DFT results

1. hexagonal LiO, at 4.5 GPa: BLYP+D3(BJ) cell volume per atom 7 Å3/atom [observed: LiO (P63/mmc) at ambient pressure: volume = 8.47 Å³/atom (diffraction)]
2. AlBaGeH (space group P3m1), +1% biaxial strain in the (0001) plane: r²SCAN electron effective mass 0.43 mₑ
3. 4H-Au (space group P63/mmc): PBEsol density 19.21 g cm⁻³, ⟨dNN⟩ 2.869 angstrom, unit-cell parameter a 2.869 angstrom, c 9.555 angstrom, average of the 12 shortest interatomic distances from the Au site 2.888 angstrom [observed: Au (fc cubic, Fm-3m): density = 19.3 g/cm³ (293 K)]
4. ordered Cd0.5Zn0.5S (space group P3m1): PBEsol on HSE06 bands + SOC direction-averaged μe at room temperature 376.1 cm² V⁻¹ s⁻¹, electron mobility perpendicular to the c axis at room temperature 363.4 cm² V⁻¹ s⁻¹, c-axis electron mobility at room temperature 401.3 cm² V⁻¹ s⁻¹, hole mobility at room temperature averaged over x, y and z 27.26 cm² V⁻¹ s⁻¹, μh (⊥ c, 300 K) 30.89 cm² V⁻¹ s⁻¹, 300 K hole mobility along the crystallographic c axis 20.00 cm² V⁻¹ s⁻¹